Simulation summary

With PBE, we obtain for Co3MnO6 in R3 a ΔH_f of -1.17 eV/atom.
Calculations on Ba2SrBN3 in P4/mmm with r2SCAN+rVV10 yield a calculated density of 5.04 g/cm³, a formation energy with respect to competing phases of 5 meV/atom and an E_coh of 4.96 eV/atom.
Calculations on CuFeCl4 in C2221 with r2SCAN+U+rVV10 yield a net magnetization of 0.00 μB per atom.
Calculations on Rb5Sc3Mo2Se10 in C2/m with HSE06 yield a calculated E_g^dir of 2.04 eV.
Calculations on antiperovskite Rb3OBr with r2SCAN yield an ion-clamped dielectric constant (r²SCAN) of 2.81.
With r2SCAN, we obtain for CaSbTe in P4/nmm a ΔH_f of -0.94 eV/atom.
In experiments on ScGa3 (Pm-3m), the volume is 17.17 Å³/atom (diffraction). With PBEsol, we obtain for AuCu3-type ScGa3 a volume per atom of 16.6 Å3/atom.
Calculations on Na2ZnSn5 in C2 with r2SCAN yield a volume per atom of 28.4 Å3/atom.
Calculations on Ni2Se3 in Cmc21 with r2SCAN (remark: the magnetic order is undecided) yield a net magnetization of 0.00 μB per atom.
With r2SCAN, we obtain for Eu2HIF2 in P3m1 a ΔH_f of -2.66 eV/atom.
Calculations on lead(IV) fluoride in I4/mmm with HSE06 yield a calculated bandgap of 3.81 eV.
Calculations on TaReOsSi in F-43m with r2SCAN yield a shear elastic modulus of 123 GPa and a Young's modulus of 325 GPa.
With r2SCAN, we obtain for NaCdSbS3 in C2/c a net magnetization of 0.00 μB per atom.
Calculations on BaAuPb in P-6m2 with r2SCAN yield a ΔH_f of -0.72 eV/atom.
With r2SCAN, we obtain for Ba2CrRuO6 in P63mc a calculated density of 6.54 g/cm³, a formation energy with respect to competing phases of -29 meV/atom and an E_coh of 5.51 eV/atom.
Calculations on MnSbOF3 in P-1 with r2SCAN+rVV10 yield a maximum on-site magnetic moment of 4.07 μB, a magnetic polarization J of 0.00 T and a ferromagnetic stabilization energy relative to the lowest competing magnetic order of -26.1 meV per magnetic atom.
Calculations on Rb2AsS3 in C2/m with r2SCAN+rVV10 yield a ΔH_f of -0.93 eV/atom.
Calculations on TiFeAs in P4/nmm with PBEsol yield a calculated density of 7.36 g/cm³ and a density of states at the Fermi level of 0.93 per eV per atom.
Measurements on YOCl (P4/nmm) find a volume of 16.75 Å³/atom (diffraction). Calculations on tetragonal yttrium oxide chloride in P4/nmm with r2SCAN+rVV10 yield a volume per atom of 16.7 Å3/atom.
With r2SCAN, we obtain for Ni2CuB in Cmcm a bulk modulus of 221 GPa.
Calculations on CaN in R-3m with HSE06 yield a maximum on-site magnetic moment of 0.93 μB, a magnetic polarization J of 0.00 T and a ferromagnetic stabilization energy relative to the lowest competing magnetic order of -13 meV per magnetic atom.
Calculations on BaTeO2F2 in P3121 with PBE yield a volume per atom of 19.1 Å3/atom.
With HSE06, on r2SCAN's cells, we obtain for calcium nitride bromide in R-3m a HSE06 gap pressure coefficient ∂E_g/∂p of -24.8 meV per GPa and a dE_g/d(ln V) (HSE06) of 1.51 eV.
Measurements on CrTe2 (P-3m1) find a saturation moment per atom of 0.7 μB (magnetisation). With r2SCAN+rVV10, we obtain for 1T-chromium ditelluride in P-3m1 (remark: the magnetic order is undecided) a maximum on-site magnetic moment of 2.96 μB, a magnetic polarization J of 0.38 T, a magnitude of the spin polarization at the Fermi level of 29 % and a ferromagnetic stabilization energy relative to the lowest competing magnetic order of 2 meV per magnetic atom.